According to LDA, SnZnSe₂ (R3m) (remark: doubtful: the gap is so narrow that the bands may be inverted) has an electron effective mass m* of 0.30 m_0.

At the r2SCAN level, MgCdZn₄Te₆ (Pmm2) (remark: without LO-TO splitting) shows a top zone-centre optical mode of 295 cm-1.

At the r²SCAN+SOC level, In₂HfZn₃ (P4/mmm) shows an electronic density of states near the Fermi level (within about 0.2 eV) of 0.358 states/eV per atom.

At the r2SCAN level, CaZn₂P₂ (P3̄m1) (uniaxial strain ∥ [112̄0]: +3%) shows an atomic volume of 19 Å3/atom. When unstrained CaZn2P2 (P-3m1) is measured, the volume is 19.31 Å³/atom (diffraction).

According to r²SCAN+SOC, rock-salt chromium monocarbide ((110) plane strained biaxially by +1.6%, remaining dimensions unchanged) has a net spin moment of 1.0 μB/atom.

According to PET-OMat-S (machine-learned potential), GeSn2 (P3m1) has a lowest Γ-point phonon frequency excluding acoustic modes (imaginary reported as negative) of 24.67 cm-1.

According to PBEsol, ZrNi₆Al (P4/mmm) ((110) biaxial strain, ε = -3%) has a lowest Γ-point phonon frequency excluding acoustic modes (imaginary reported as negative) of 141.8 cm-1.

According to evGW0@r²SCAN, Sn₄SiS₄Se₆ (P3m1) has a calculated minimum direct energy gap of 1.495 eV.

According to r2SCAN, FeB₂ (iron diboride) (Pmmn) has an electronic density of states near the Fermi level (within about 0.2 eV) of 0.248 states/eV per atom.

At the PET-OMAD-S (machine-learned potential) level, Zn₃HgSSe₂Te (Pmm2) shows an atomic volume of 24 Å3/atom.

At the r2SCAN level, CaCuO₂ (P4/mmm) ((110) biaxial strain, ε = +1.6%) shows an ε⊥ (normal to the (110) plane) of -0.624 %.

At the r2SCAN level, Na₂CuBi (Cmcm) shows a lowest Γ-point phonon frequency excluding acoustic modes (imaginary reported as negative) of 49.45 cm-1.